DFT results

tetragonal V<sub>2</sub>O<sub>5</sub> (space group No. 135) by HSE06 hybrid DFT -> theoretical lowest direct bandgap 2.70 eV, density 2.57 g/cm^3, energy above the convex hull of competing phases -40 meV/atom; vs expt.: V2O5 (Pmmn): smallest direct gap = 2.3 eV (powder, diffuse reflectance); V2O5 (orthorhombic, Pmmn): density = 3.35 g/cm³ (theoretical density)
SbBO4 (space group I41/amd) by r2SCAN meta-GGA -> theoretical lowest direct bandgap 2.43 eV
monoclinic BeAs<sub>2</sub>O<sub>6</sub> (space group No. 5) by HSE06 hybrid DFT -> theoretical lowest direct bandgap 5.37 eV, theoretical E<sub>g</sub>^SOC 5.33 eV, density 3.78 g/cm^3, energy above the convex hull of competing phases -9 meV/atom
orthorhombic NaLi<sub>3</sub>TiTeSe<sub>3</sub> (space group No. 62) by HSE06 hybrid DFT -> theoretical lowest direct bandgap 2.87 eV, theoretical E<sub>g</sub>^SOC 2.74 eV
cubic RbSbO<sub>3</sub> (space group No. 201), no spin by r2SCAN+rVV10 -> theoretical lowest direct bandgap 2.65 eV
rhombohedral BN (space group No. 160) by HSE06 hybrid DFT -> theoretical lowest direct bandgap 9.24 eV, density 3.54 g/cm^3, energy above the convex hull of competing phases 52 meV/atom; vs expt.: BN (hexagonal (layered), P63/mmc): smallest direct gap = 6.42 eV (film, 300 K, photocurrent excitation spectroscopy); BN (zincblende, F-43m): density = 3.45 g/cm³ (298 K)
orthorhombic Y<sub>2</sub>(CN<sub>2</sub>)NCl (space group No. 65) by HSE06 hybrid DFT -> theoretical lowest direct bandgap 3.74 eV, theoretical E<sub>g</sub>^SOC 2.99 eV
monoclinic ErMoO<sub>4</sub>Cl (space group No. 12) by HSE06 hybrid DFT (remark: 4f levels left out) -> theoretical lowest direct bandgap 4.15 eV, theoretical E<sub>g</sub>^SOC 3.73 eV